Computed values

planar-constrained hexagonal h-GaN with 16.7% of the cations replaced by Y, epitaxially strained to the (0001) plane of the wurtzite phase at -1% biaxial strain, single Ga40Y8N48 SQS by r²SCAN (remark: not checked against measurements) → unit-cell dimension a 3.259 angstrom, cell length c 5.424 angstrom
BiReO4 (Cmcm), b > c > a by r²SCAN → length of lattice vector a 3.834 angstrom, b-axis length 15.000 angstrom, cell length c 5.544 angstrom [experiment: a = 3.839, b = 14.914, c = 5.534 Å (diffraction, on the paper's own axes)]